First-principles data

* SbBAs$_2$ (space group P-3m1): rev-vdW-DF2 ΔH$_f$ 0.26 eV per atom
* CaLaAg$_4$Ge$_4$ (space group C2/m), fixed CaLaCu$_4$Ge$_4$ cell: r2SCAN density of states within about 0.2 eV of the Fermi energy 0.266 states/eV per atom
* B2 MgAg (space group Pm-3m), -1.5% uniaxial strain along [110]: PET-OMAD-S (machine-learned potential) (remark: without LO-TO splitting) highest Γ-point phonon frequency 216 1/cm
* wurtzite CdTe (space group P6$_3$mc), P = 1.5 GPa: HSE06@PBE calculated minimum direct energy gap 1.431 eV [lab value: CdTe (P63mc): band gap = 1.47 eV (film, UV-Vis absorption)]
* InGaSSe (space group P-6m2), -2% biaxial strain in the (0001) plane: PET-MAD-S 1.6+D3(BJ) (machine-learned potential) E$_{strained}$ − E$_{unstrained}$ 7.031 meV per atom, mean in-plane stress σ$_∥$ (positive = tensile) -2.320 GPa
* rocksalt SnTe: r2SCAN V/N 32.2 Å³ per atom [lab value: volume = 31.45 Å³/atom (diffraction)]
* In$_2$Ga$_5$As$_7$ (space group P1), (100) plane strained biaxially by +2.4%, remaining dimensions unchanged: PET-MAD-S 1.6 (machine-learned potential) E$_{strained}$ − E$_{unstrained}$ 12.46 meV per atom, mean in-plane stress σ$_∥$ (positive = tensile) 3.191 GPa
* orthorhombic BaTiO$_3$, -1.2% equibiaxial strain in (001): rigid-ion Morse (force field) (remark: doubtful) E$_{strained}$ − E$_{unstrained}$ 4.118 meV per atom, mean in-plane stress σ$_∥$ (positive = tensile) -4.367 GPa
* Sr$_3$VRu$_2$O$_9$ (space group P6$_3$/mmc): PBE+U total magnetic moment per atom 0.00 μB/atom
* Y$_3$Ni$_6$Si$_2$ (space group Im-3m), -1.2% uniaxial deformation along [111]: PBE (remark: doubtful) σ$_{uniaxial}$ (tensile > 0) -2.433 GPa
* In4B2N3P3 (space group P3m1): rev-vdW-DF2 ΔH$_f$ 0.17 eV per atom
* Ba$_2$SnTiO$_6$ (space group Amm2): PBEsol longest Ba bond length in the first coordination shell 2.988 Å
* MoN (space group P6$_3$/mmc): PBEsol V/N 9.8 Å³ per atom [lab value: MoN (P63mc): volume = 10.01 Å³/atom (diffraction)]
* In$_3$PAs$_2$ (space group P3m1): GFN1-xTB (tight binding) C44 13.78 GPa, ν$_H$ 0.373, theoretical Vickers hardness (H$_v$, empirical model) 2.405 GPa, speed of sound (longitudinal, polycrystalline) 3.860 km s⁻¹, v$_t$ (polycrystal) 1.736 km s⁻¹, Θ$_D$ (elastic) 193.1 K
* ScY2AlO6 (space group R3): PBE (remark: doubtful) electron effective mass m* 1.78 m0
* zinc-blende GeC (space group F-43m), +3.6% uniaxial strain along [111], other dimensions held: r2SCAN static ε$_r$ 10.9